compound, symmetry, functional, remark, result, experiment
Sr impurity in a 10 nm Ga₁₇In₁₉N₃₆ layer, -, "HSE06 with charge correction, with the valence edge from PBE+U shifted to HSE06", -, trap energy E_T − E_V 0.8052 eV, -
Ce1 Pa3, "Pm3̄m, #221", DFT-PBE, -, ΔH_f 0.0 eV atom⁻¹, -
Cl1 Mo1 Nb1 O5, "P2₁/m, #11", DFT-HSE06, -, calculated band gap 2.9 eV, -
Au1 Pd1 Zr1, "Pnma, #62", DFT-r2SCAN, -, mean atomic volume 18 Å^3/atom, -
B2 F8 Rb1 Tl1, "R3̄m, #166", DD-r2SCANH with spin-orbit coupling, -, lowest direct band-to-band transition energy minus band gap in DD-r2SCANH 0.55 eV, -
As3 Ce2 Cs1, "P3̄m1, #164", r2SCAN+rVV10, -, mean atomic volume 31 Å^3/atom, -
cubic perovskite BaMoO₃ (110), -, DFT-r2SCAN, -, E_vac − E_F 3.6 eV, -
RbAcMo2O8, C2/m, DFT-r2SCAN, -, ΔH_f -2.6 eV atom⁻¹, -
Er2 Ga3 Rh2 Zn1, "Cm, #8", DFT-r2SCAN, -, mean atomic volume 18 Å^3/atom, -
ScCu2Al, Fm-3m, DFT-r2SCAN, -, mean atomic volume 15 Å^3/atom, -
lanarkite (Pb₂O(SO₄)), -, "PET-OMat, on slabs that it relaxed and DFT didn't", -, "Wulff-averaged surface energy from slabs optimized solely with a machine-learned force field 0.25 J/m²; percentage of total facet area on the dominant form of the equilibrium habit, from slabs relaxed by a machine-learned force field (MLFF) alone 34 %; equilibrium morphology flatness (slabs optimized with a machine-learning force field alone) 1.23; elongation ratio of the Wulff construction (ML-potential-relaxed slabs, no DFT relaxation) 1.11; ECS sphericity from surface slabs optimised with an ML potential alone 0.90", -
"GaAs grown in a hydrogen ambient (10^−1 bar, 650 °C, anion share 0.4) with Zn at a doping level of 10^17 cm⁻³ and given a post-growth anneal at 550 °C", -, VASP (PBEsol with hybrid band edges), "in holes, at the solubility limit", doping limit in cm⁻³ (log10) 19.41, -
Ni3 Os3 P4 Sc1, "P6̄, #174", DFT-PBEsol, -, ΔH_f -0.6 eV atom⁻¹, -
Cd1 Ni2 Tb2, "Cmmm, #65", DFT-r2SCAN, -, ρ_calc 9.01 g cm⁻³; decomposition energy (negative if stable) -27 meV atom⁻¹; DOS at the Fermi level 0.64 per eV per atom, -
Heusler Ni₂MnSb, -, DFT-r2SCAN, -, ΔH_f -0.2 eV atom⁻¹, -
B1 Ta2 (021), "Cmcm, #63", DFT-r2SCAN, -, E_vac − E_F 4.2 eV, -
Σ5(310) symmetric tilt grain boundary of Ag with segregated B and Zr, -, our DFT code (PBE), -, γ_GB -0.451 J/m²; work of separation 1.75 J/m²; grain boundary expansion 1.08 angstrom, -
"Si: silicon with 1 As added and 3 Si removed, in charge state −1, structure d32fdf", -, our DFT code (PBEsol), -, total energy change from the initial state 0.05 eV, -
silicon grown at 1200 °C under a hydrogen partial pressure of 10^−3 bar with gallium and tin concentrations of 10^20.4 and 10^20 cm⁻³ respectively, -, "HSE (25% exact exchange in Si, 33% in Ge) defect energies with mass action", -, log₁₀ of the hole density in cm⁻³ 20.40, -
CsLa2H2S2, R-3m, DFT-r2SCAN, -, net magnetization 0.0 μB/atom, -
Cl6 Cu1 Rb2 Rh1, "P3̄m1, #164", r2SCAN+rVV10, -, net magnetization 0.0 μB/atom, -
LiSiBO4, C2221, DFT-r2SCAN, without LO-TO splitting, highest Γ-point phonon frequency 1166 1/cm, -
Ge1 Ru1 Sc1 (112̄1), "P6̄2m, #189", "PET-MAD (on structures that it relaxed, not DFT)", -, "E_a(N₂(g) dissociative adsorption, MLIP//MLIP) 0.51 eV; ΔE‡(N₂* dissociation, MLIP//MLIP) 1.50 eV", -
F1 Lu1 Se1 (001), "Pmmn, #59", r2SCAN+rVV10, -, surface energy γ 0.1 J/m², -
"CuAlO₂:Mg (N_Mg = 10^16.6 cm⁻³, T_growth = 1080 °C, anion share = 0.6, Cu share = 1)", -, HSE06 defect energies with PBEsol corrections, an upper limit, decimal logarithm of the compensation charge density in cm⁻³ 12, -
Cl1 Li1 O2, "P4₂/ncm, #138", r2SCAN+rVV10, -, mean atomic volume 14 Å^3/atom, "volume 14.35 Å³/atom (293 K, diffraction)"
Bi solute in Ag under +0.4 GPa at T = 350 °C, -, PBEsol barriers and modes in the five-frequency model, positive pressure is hydrostatic tension, log base 10 of the solute diffusivity in square centimeters per second -14.01, -
beta-CsBiS2, P21/c, r2SCAN+rVV10, -, mean atomic volume 33 Å^3/atom, -
Cl1 Cs1 O6 Sb4, "P6/mmm, #191", optB86b-vdW, -, ΔH_f -1.5 eV atom⁻¹, -
F6 Mg1 Zn2 (101̄1), "P3̄1m, #162", r2SCAN+rVV10, -, electron affinity χ from a semilocal functional 3.80 eV; depth of the valence band maximum below the vacuum level in semilocal DFT 9.08 eV, -
hexagonal Gd2O3, P-3m1, DFT-r2SCAN, -, "maximum on-site magnetic moment 6.84 μB; net magnetization 0.00 T; lowest energy among non-FM spin configurations, referenced to FM -5 meV per magnetic atom", -
"defect complex in monoclinic ZrO₂ created by removing 1 Zr and introducing 1 Cl, 1 Nb and 1 O (structure 759681)", -, DFT-r2SCAN, -, total energy change from the initial state -0.05 eV, -